Simulation summary

| Compound | Space group | Case | Functional | Result | measured |
|---|---|---|---|---|---|
| Ta4Ir5P5 | I-4 | at 4 GPa | r²SCAN-L | calculated min. direct gap 1.142 eV | - |
| AsK2PSi | Ima2 | uniaxial strain ∥ [001]: -1.6% | r²SCAN50 | calculated min. direct gap 4.558 eV | - |
| Xe | P63/mmc | - | r²SCANh | calculated min. direct gap 7.539 eV | Xe (Fm-3m): band gap 9.33 eV (limit of the j=3/2 exciton series) |
| CdP2Si chalcopyrite | - | uniaxial strain ∥ [110]: -1.6% | WC | calculated min. direct gap 1.337 eV | unstrained CdP2Si (I-42d): smallest direct gap 2.65 eV (298 K) |
| wurtzite CdSe | - | uniaxial strain ∥ [1-100]: +2.4% | HSE06 | calculated min. direct gap 1.469 eV; directional harmonic mean hole mass ⟨1/m_h*⟩⁻¹ 0.318 m_e; elastic strain energy 2.390 meV atom⁻¹; uniaxial stress σ (positive in tension) 1.126 GPa | unstrained CdSe (P63mc): hole mass 0.6 m_e; unstrained CdSe (hexagonal, P63mc): band gap 1.74 eV |
| BaPb2Se4Sr | P2/m | - | SOGGA | calculated min. direct gap 1.326 eV | - |
| Ba2GaO8Sc3 | P3 | - | LDA+U | calculated min. direct gap 3.424 eV | - |
| Li2MgNa2Te4Zn | Cm | uniaxial strain ∥ [010]: +1.2% | PBE0 | calculated min. direct gap 2.621 eV | - |
| CuNbO3 | C2/m | - | HSE06 | calculated min. direct gap 2.266 eV | smallest direct gap 2.09 eV (powder, diffuse reflectance) |
| stannite CdCu2S4Sn | I-42m | uniaxial strain ∥ [110]: +1% | HSE06 | calculated min. direct gap 1.203 eV; elastic strain energy 0.486 meV atom⁻¹; uniaxial stress σ (positive in tension) 0.774 GPa | unstrained CdCu2S4Sn (I-42m): band gap 1.37 eV |
| C7H9NO2S | P1 | biaxially strained by +1.5% in the (100) plane | optB86b-vdW | calculated min. direct gap 4.071 eV | - |
| La2NaO4Rb | P-6m2 | - | evGW@r²SCAN | calculated min. direct gap 6.218 eV | - |